First-principles data

formula & space group & theory & result & lab value \\
\hline
Cs2MgCl4 & #227 & DD-r²SCANH with spin-orbit coupling & calculated band gap Eg 7.97 eV & - \\
Na3Al2V3O12 & Ia-3d & HSE06 & calculated band gap Eg 4.91 eV & - \\
Ni2AsSe & #187 & r²SCAN+rVV10 & average volume per atom 14.5 Å3/atom & - \\
Mn3Co3Ge2P & #189 & r2SCAN & magnetization M 1.32 μB per atom & - \\
LaMg2NbN4 & Pnma & r2SCAN & magnetization M 0.00 μB per atom & - \\
SiTe (silicon monotelluride) & #36 & r2SCAN & electronic contribution to the dielectric constant from r2SCAN 10.43 & - \\
Ti2O (dititanium oxide) & #60 & r2SCAN & calculated density 5.13 g cm⁻³; ΔE vs. competing phases -30 meV per atom; cohesive energy per atom 6.06 eV atom⁻¹; total DOS at the Fermi energy 0.33 per eV per atom & Ti2O (hexagonal, P-3m1): density = 5 g/cm³ (X-ray density) \\
Cu3Sc2AlO6 & #193 & r²SCAN+U & formation energy -2.55 eV atom⁻¹ & - \\
NaCaIn4N4 (001) surface & #10 & r²SCAN+rVV10 & E_surf 1.01 J/m^2 & - \\
Li2C6H2O4·2H2O & #12 & r2SCAN & average volume per atom 9.0 Å3/atom & volume = 9.07 Å³/atom (273 K, diffraction) \\
GeSi9C10 & #25 & r2SCAN & calculated band gap Eg 1.57 eV & - \\
AlAsO3 & R-3 & HSE06 & calculated direct band gap 5.86 eV; calculated band-gap energy (incl. SOC) 5.24 eV & - \\